DFT results

At the HSE06 hybrid DFT level, KTaB₂O₆ (Pmn2₁, no. 31) shows a calculated bandgap of 5.27 eV.
At the DFT (PBE) level, TaMnSi (P6̄2m, no. 189) shows a shear modulus of 114 GPa and a Young's modulus (Y) of 287 GPa.
According to HSE06 hybrid DFT, orthoferrite SmFeO3 (Pnma) (remark: 4f moments left out) has a magnetization M of 0.00 Bohr magnetons per atom. Measurements on SmFeO3 (Pnma) find a saturation moment per atom of 0.0082 μB (orthoferrite, in a saturating field, weak ferromagnetic moment of canted antiferromagnet).
At the r2SCAN meta-GGA level, pyrochlore ytterbium dititanate shows an average volume per atom of 11.4 Å³/atom. Experimentally, it has a volume of 11.68 Å³/atom (diffraction).
At the DFT (PBE) level, ilmenite-type sodium metaniobate (R3̄, no. 148) shows a calculated lowest direct bandgap of 4.09 eV. Measurements on NaNbO3 (Pbcm) find a smallest direct gap of 4.45 eV (295 K, spectroscopic ellipsometry).
According to r2SCAN+D4, IrPTe (Pmn2₁, no. 31) has an E_form of -0.56 eV per atom.
According to r2SCAN meta-GGA, Ni3Fe3Nb2O12 (P1) has an E_form of -1.91 eV per atom.
According to HSE06 hybrid DFT, SrAg₂O₄ (Cmmm, no. 65) has a calculated bandgap of 2.13 eV.
At the r2SCAN+U level, BaVF₇ (P312, no. 149) shows a ρ of 4.14 g/cc and an energy relative to competing phases of 45 meV per atom.
According to r2SCAN meta-GGA, Pr3Pt3Bi4 (I-43d) (remark: 4f moments left out) has a magnetization M of 0.00 Bohr magnetons per atom.
At the r2SCAN+rVV10 level, perovskite strontium hafnium sulfide (Pnma, no. 62) shows a ρ of 5.23 g/cc and an E_coh of 5.68 eV per atom.
According to r2SCAN+D4, (C₃NSCl₃)₂(Cl₂) (P1̄, no. 2) has a magnetization M of 0.00 Bohr magnetons per atom.
At the r2SCAN+rVV10 level, IrSbTe (P213) shows a ρ of 11.06 g/cc, an energy relative to competing phases of -100 meV per atom and an E_coh of 4.78 eV per atom. Measurements on it find a density of 11.2 g/cm³ (pyrite type, 298 K, ordered, X-ray density).
At the r2SCAN+U level, FeOF (P4/mbm) shows an average volume per atom of 13.8 Å³/atom.
At the r2SCAN meta-GGA level, FePt₃H (Pm3̄m, no. 221) shows a magnetization M of 0.00 Bohr magnetons per atom.
According to HSE06 hybrid DFT, SbAsTe₂Se (R3m, no. 160) has a calculated bandgap of 0.74 eV.